First-principles data

Calculations on Li2TaSbO6 in R3 with PBEsol yield a volume per atom of 10.4 Å3/atom.
Calculations on Zr₂NbV₂Re in C2/m, #12 (+3% biaxial strain parallel to (010)) with PBE yield a volume per atom of 18.2 Å3/atom.
With r2SCAN, we obtain for PbY₂Ta₂O₉ in I4/mmm, #139 (at a pressure of 4 GPa) a volume per atom of 13.1 Å3/atom.
Calculations on TiNbGeSi3 in C2 (-0.5% uniaxial strain along [100]) with SevenNet-0 (machine-learned potential) yield a volume per atom of 15.0 Å3/atom.
With PET-OMAD-S+D3(BJ) (machine-learned potential), we obtain for barium disulfide in C2/c, #15 (+3% biaxial strain parallel to (001)) a volume per atom of 27.9 Å3/atom. Measurements on unstrained BaS2 (C2/c) find a volume of 29.04 Å³/atom (diffraction).
Calculations on Ti2HfCN2 in I4/mmm with r2SCAN+D3(BJ) yield a volume per atom of 10.4 Å3/atom.
With RPBE, we obtain for C15 CaPt2 in Fd-3m a volume per atom of 19.5 Å3/atom.
With PET-OMAD-S (machine-learned potential), we obtain for Zn₂STe in R3m, #160 a volume per atom of 23.5 Å3/atom.